Formula & Space group & System & Functional & Remark & Result & expt. \\
\hline
CoIr2NiAl4 & I4mm, No. 107 & - & LDA & - & average DOS within approximately ±0.2 eV of the Fermi level 0.381 states/eV per atom & - \\
In2Pb & Fd-3m, No. 227 & - & PBE+rVV10L & - & average DOS within approximately ±0.2 eV of the Fermi level 0.502 states/eV per atom & - \\
Sn2CGe & Pm, No. 6 & under 3 GPa pressure & r²SCAN & doubtful & average DOS within approximately ±0.2 eV of the Fermi level 0.351 states/eV per atom & - \\
SnGe3Se2S2 & Pm, No. 6 & +3% isotropic strain within the (001) plane & GW (G0W0@PBE) & - & calculated minimum direct energy gap 1.427 eV & - \\
Hg4ZnS5 & R3m, No. 160 & -1.6% isotropic strain within the (10-10) plane & PBE0+D3(BJ)-ATM & - & calculated energy band gap 1.3 eV & - \\
In2PAs & P3m1, No. 156 & - & GLLB-SC & - & electron effective mass m* 0.04 m_e & - \\
Ga8P7As & F-43m, No. 216 & +1.5% isotropic strain within the (111) plane & HSE06@PBE & - & calculated energy band gap 1.9 eV & - \\
zinc-blende GaSb & F-43m & - & GGA-PBEsol & doubtful: the gap is so narrow that the bands may be crossed or inverted & calculated minimum direct energy gap 0.053 eV & band gap = 0.67 eV \\
GeSiO4 & Cmmm, No. 65 & - & LDA & - & ΔE_f -2.5 eV/atom & - \\
HfZr2TaTe8 & P2/m, No. 10 & - & r²SCAN & - & average DOS within approximately ±0.4 eV of the Fermi level 0.374 states/eV per atom & - \\
B2Al3As4Sb & Cm, No. 8 & - & PET-OMat-S+D3(BJ) (machine-learned potential) & - & ΔE_f 0.1 eV/atom & - \\
LiMn2N2F2 & Cm, No. 8 & +0.5% isotropic strain within the (001) plane & GGA-PBE & not the ground state & longest center-to-vertex distance in the N coordination polyhedron 2.121 Å; out-of-plane strain normal to (001) -0.330 % & - \\